First-principles data

RbAuS3 (C2/c, no. 15) | r2SCAN+rVV10 | net magnetic moment 0.0 μB/atom
NaGaGe2O6 (C2/c, no. 15) | r2SCAN | volume 11 Å³/atom; vs observed: volume 11.46 Å³/atom (293 K, diffraction)
TiO2-II (Pbcn), gap: HSE06, wavelength: 589, thickness: 500 | r2SCAN | calculated Kane energy of the transition across the least direct gap 0.35 eV
Hf2ZrGeO8 (I-42m, no. 121) | r2SCAN | shear modulus 45 GPa | Young's modulus 126 GPa
Gd3AsO7 (Pnma, no. 62) | HSE06 | calculated least direct gap 4.54 eV
SrSn3Se4 (Pm) | strained cells' levels (r2SCAN, without spin-orbit coupling) | holes' deformation potential 2.6 eV
SrNb2Sb2O9 (I4/mmm) | HSE06 | formation energy -2.2 eV/atom
Ag2Cu2TiS4 (I-42m, no. 121) | r2SCAN+rVV10 | volume 20 Å³/atom
Zr4GaC2 (Cmcm, no. 63) | r2SCAN | density 6.60 g/cm³ | energy above competing phases 30 meV/atom | cohesive energy 6.66 eV/atom | states at Fermi level 0.47 per eV per atom
LiZr2Rh3 (P4/mmm, no. 123) | r2SCAN | density 8.57 g/cm³ | energy above competing phases 33 meV/atom | cohesive energy 5.62 eV/atom | states at Fermi level 0.33 per eV per atom
LaMg4Rh2 (P42/mnm, no. 136) | r2SCAN | density 5.13 g/cm³ | energy above competing phases 16 meV/atom | cohesive energy 3.54 eV/atom | states at Fermi level 0.36 per eV per atom
NdCu3Ga4O12 (Im-3, no. 204) | r2SCAN+U with independent particles and r2SCAN+U's gap, at long wavelengths | long-wave birefringence by independent particles 0.000 | long-wave refractive index by independent particles 2.75
WRu4Ga3 (R-3m) | r2SCAN | volume 14 Å³/atom
chalcopyrite LiInSe2 (I-42d) | r2SCAN+rVV10 | lattice thermal conductivity in its best direction at 300 K by the Boltzmann equation in r2SCAN 7.89 W/(m K)
MgAuZn (Cmcm) | r2SCAN | density 9.06 g/cm³ | energy above competing phases -12 meV/atom | cohesive energy 2.62 eV/atom | states at Fermi level 0.29 per eV per atom
Ra2PrInSe5 (Cmc21, no. 36) | r2SCAN+rVV10 | volume 32 Å³/atom